DFT results

r²SCAN predicts that Ni7PtGe8 in P-1 has a heat of formation of -0.3 eV/atom.
r²SCAN gives Cu4BiP10 in R3m a heat of formation of -0.1 eV/atom.
Experiment gives FeSb2S4 (Pnma) a formation enthalpy of -256.2 kJ/mol (298.15 K, critical compilation of equilibrium and calorimetric data). r²SCAN gives berthierite (FeSb2S4) in Pnma, No. 62 a heat of formation of -0.3 eV/atom.
r²SCAN predicts that orthorhombic Fe2ThSiC in Cmcm, No. 63 has a heat of formation of -0.4 eV/atom.
GGA-PBEsol gives trigonal GaBaK in P-3m1, No. 164 a heat of formation of -0.3 eV/atom.
r²SCAN gives tetragonal CoTbSi3 in I4mm, No. 107 a heat of formation of -0.6 eV/atom.
r²SCAN predicts that cubic NiTcTi2 in Fm-3m, No. 225 has a heat of formation of -0.5 eV/atom.
rev-vdW-DF2 predicts that rhombohedral Pd2Te3 in R-3m, No. 166 has a heat of formation of -0.3 eV/atom.
r²SCAN gives tetragonal Ni2PuGe2 in I4/mmm, No. 139 a heat of formation of -0.6 eV/atom.
r²SCAN predicts that monoclinic Co2Fe8Si in C2/m, No. 12 has a heat of formation of -0.2 eV/atom.
r²SCAN gives tetragonal IrZr2 in I4/mcm, No. 140 a heat of formation of -0.7 eV/atom.
r²SCAN+rVV10 predicts that Ag2CdSiS4 in Pmn21 has a heat of formation of -0.6 eV/atom.
r²SCAN predicts that hexagonal RbC6 in P63/mmc, No. 194 has a heat of formation of 0.0 eV/atom.
Measurements on SiAs2 (Pbam) find a formation enthalpy of -11.1 kJ/mol (298 K, direct synthesis drop calorimetry). r²SCAN+D4 predicts that orthorhombic SiAs2 in Pbam has a heat of formation of -0.1 eV/atom.
r²SCAN gives cubic LiSiB in F-43m, No. 216 a heat of formation of -0.2 eV/atom.
HSE gives orthorhombic Hg2MgSe2S in Cmc21, No. 36 a heat of formation of -0.7 eV/atom.
r²SCAN predicts that rhombohedral Dy9B5S21 in R3, No. 146 has a heat of formation of -1.7 eV/atom.
r²SCAN predicts that tetragonal Pd6MnMg in I4mm, No. 107 has a heat of formation of -0.4 eV/atom.
r²SCAN gives tetragonal ordered Ti2Ga0.5Al2.5 in P4/m, No. 83 a heat of formation of -0.5 eV/atom.
r²SCAN predicts that Y2Ru3Ga9 in Cmcm has a heat of formation of -0.6 eV/atom.
r²SCAN+rVV10 gives orthorhombic Th2Cs2S5 in Cmce, No. 64 a heat of formation of -2.1 eV/atom.
r²SCAN+rVV10 predicts that tetragonal Ag2KAsO4 in I-42m, No. 121 has a heat of formation of -1.2 eV/atom.
r²SCAN predicts that tetragonal Cu6Ca2P5 in I4/mmm, No. 139 has a heat of formation of -0.6 eV/atom.
r²SCANh gives monoclinic Y2Te4O11 in C2/c, No. 15 a heat of formation of -2.0 eV/atom.
r²SCAN predicts that orthorhombic Au3Rh3Sc2 in Pmmm, No. 47 has a heat of formation of -0.7 eV/atom.
r²SCAN+U gives monoclinic Ni2CoP2O8 in P21, No. 4 a heat of formation of -2.0 eV/atom.
r²SCAN+U gives triclinic Mo2GdKO8 in P-1, No. 2 a heat of formation of -2.5 eV/atom.
r²SCAN predicts that MnFeCo6 in Amm2 has a heat of formation of -0.1 eV/atom.
r²SCAN+rVV10 gives orthorhombic CdAsP in I212121, No. 24 a heat of formation of -0.1 eV/atom.
HSE06+D3 predicts that chalcopyrite MgGeP2 has a heat of formation of -0.4 eV/atom.
vdW-DF-cx predicts that orthorhombic CaSrSi in Pnma, No. 62 has a heat of formation of -0.5 eV/atom.
r²SCAN gives rhombohedral Ga10CdO16 in R3m, No. 160 a heat of formation of -2.0 eV/atom.